Simulation summary

Within HSE06 hybrid DFT, rock-salt MgTe (+3% biaxial strain in the (111) plane) is found to have a theoretical minimum direct band gap of 2.409 eV. In experiments on unstrained MgTe (F-43m), the band gap is 3.5 eV (quoted in the Experimental column of Table 1).
Within DD-RSH-CAM, Rb2LiYBr6 elpasolite (Fm-3m) is found to have a theoretical minimum direct band gap of 6.901 eV.
HfP₄Pt₄Ti₂ (I4̄2m, tetragonal) was studied in HSE06 hybrid DFT, where its theoretical minimum direct band gap equals 1.693 eV.
H₂ILi (P2₁/m, monoclinic) was studied in DD-r2SCANH, where its theoretical minimum direct band gap equals 7.415 eV.
Within GFN1-xTB (tight binding), Cu2ZnBr4 (P-42m) is found to have a theoretical minimum direct band gap of 2.697 eV.
MgO₆Sr₅ (C2/m, monoclinic) was studied in HSE06 hybrid DFT, where its theoretical minimum direct band gap equals 4.965 eV.
LaCuO3 (Ama2) was studied in revPBE0, where its theoretical minimum direct band gap equals 3.441 eV, its GH equals 56.89 GPa, its aggregate Young's modulus Y (VRH) equals 147.5 GPa, its Poisson's ratio (Voigt–Reuss–Hill average) equals 0.296, its polycrystalline P-wave velocity equals 5.766 km/s and its isotropic aggregate VS equals 3.101 km/s.
Within evGW0@r2SCAN, AlAsB₂P₂ (I4̄m2, tetragonal) (+2% biaxial strain in the (001) plane) is found to have a theoretical minimum direct band gap of 1.630 eV.
LaMo₂N₆Y (Pm, monoclinic) was studied in HSE06 hybrid DFT, where its theoretical minimum direct band gap equals 2.255 eV.
Within HSE06 hybrid DFT, CsRbK2CdAs2 (R3m) is found to have a theoretical minimum direct band gap of 1.248 eV and a mh* (harmonic average over directions) of 1.428 m_e.
Within HSE06 hybrid DFT, Ba₂GeO₄ (I4/mmm, tetragonal) (on the lattice of Ba2SnO4) is found to have a theoretical minimum direct band gap of 4.003 eV.
thortveitite (O₇Sc₂Si₂) (C2/m, monoclinic) (at 12 GPa) was studied in HSE06 hybrid DFT, where its theoretical minimum direct band gap equals 6.941 eV.
Within HSE06 hybrid DFT, LiCuGa2Se4 (I-42m) (on the lattice of LiCuAl2Se4) is found to have a theoretical minimum direct band gap of 1.652 eV.
Within RS-DDH, B1 MgSe (-1% uniaxial strain along [111]) is found to have a theoretical minimum direct band gap of 3.567 eV. When unstrained MgSe (zinc blende, F-43m) is measured, the band gap is 4.05 eV (300 K).
Within B1WC, Li₄N₂Zn (R3̄m, rhombohedral) is found to have a theoretical minimum direct band gap of 3.111 eV.
AgClSSr (P4/nmm, tetragonal) (+1.2% uniaxial strain along [001]) was studied in DFT (PBEsol), where its theoretical minimum direct band gap equals 1.204 eV.
Within HSE06 hybrid DFT, AlN (+4.5% shear strain between [1-100] and [11-20]) is found to have a theoretical minimum direct band gap of 5.604 eV. Experiment gives unstrained AlN (P63mc) a band gap of 6.1 eV.
Within N12-SX, AlSb (F-43m) (+0.8% biaxial strain in the (110) plane) is found to have a theoretical minimum direct band gap of 2.250 eV. As measured, unstrained AlSb (F-43m) has a smallest direct gap of 2.22 eV.
Within DD-r2SCANH, CuAlTe2 (I-42d) (at 1.5 GPa) is found to have a theoretical minimum direct band gap of 2.221 eV. Measurements on CuAlTe2 (I-42d) at ambient pressure find a band gap of 2.06 eV (approximate).
ZrSe2 (R-3m) (at 2 GPa) was studied in HSE06+D3(BJ), where its theoretical minimum direct band gap equals 1.726 eV. In experiments on ZrSe2 (P-3m1) at ambient pressure, the smallest direct gap is 1.61 eV.
K₂Na₂O₄Pb (C2/m, monoclinic) was studied in r2SCAN50, where its theoretical minimum direct band gap equals 5.122 eV.
Within HSE06 hybrid DFT, O₆SbScSr₂ (I4/m, tetragonal) is found to have a theoretical minimum direct band gap of 5.654 eV.
Within PBEsol+D3(BJ)-ATM, HgI (I4/mmm, tetragonal) (remark: doubtful: the gap is so narrow that the bands may be crossed or inverted) is found to have a theoretical minimum direct band gap of 1.326 eV.
Hf₂N₂O (I4/mmm, tetragonal) was studied in r2SCAN meta-GGA, where its theoretical minimum direct band gap equals 2.706 eV.